Calculated properties

galaxite (MnAl2O4); optB88-vdW; calculated lowest direct bandgap: 2.48 eV
wurtzite AlN; r2SCAN-L; a-axis lattice constant: 3.102 Å; lattice constant c: 4.983 Å [measured: a = 3.112 Å (wurtzite)]
Ti3O5(OH)2 (C2/m); HSEsol; heat of formation: -2.67 eV atom⁻¹
CrB-type ZrPd; DFT (PBE); heat of formation: -0.66 eV atom⁻¹ [measured: ZrPd (Cm): formation enthalpy -0.6353 eV/atom (high-temperature mixing calorimetry at 1400 K)]
rock salt KF; PET-OMATPES (a learned potential that was trained on r2SCAN), at its own relaxed structure and not DFT's; V/N: 18.8 Å³/atom [measured: volume 19.11 Å³/atom (diffraction)]
Na2WO4 (Fd-3m); PET-OMATPES (a learned potential that was trained on r2SCAN), at its own relaxed structure and not DFT's; heat of formation: -2.31 eV atom⁻¹ [measured: formation enthalpy -1544.7 kJ/mol (single crystal, 298.15 K, solution calorimetry)]
aragonite-type SrCO3; revTPSS; heat of formation: -2.29 eV atom⁻¹ [measured: formation enthalpy -1220.1 kJ/mol (298 K)]
LiF (Fm-3m); BLYP; highest Γ phonon frequency (with NAC): 612 1/cm; zone-center LO phonon frequency: 612 1/cm [measured: zone-centre LO phonon 662 cm⁻¹ (cubic)]
BaV2O6·H2O (P2_12_12_1); r2SCAN+rVV10; heat of formation: -2.43 eV atom⁻¹
NaBrO3 (P2_13); DFT (PBEsol); bulk modulus B: 29 GPa [measured: bulk modulus 29.96 GPa (cubic, single crystal, 298 K, Hill average of single-crystal constants, adiabatic, ultrasonic pulse)]
calcite-type CdCO3; PET-OMat (a learned potential that was trained on PBE), at its own relaxed structure and not DFT's; heat of formation: -1.34 eV atom⁻¹ [measured: formation enthalpy -750.6 kJ/mol (otavite, 298 K)]
ZB GaAs; MACE-MPA-0 (a learned potential that was trained on PBE), at its own relaxed structure and not DFT's; heat of formation: -0.35 eV atom⁻¹ [measured: formation enthalpy -71 kJ/mol]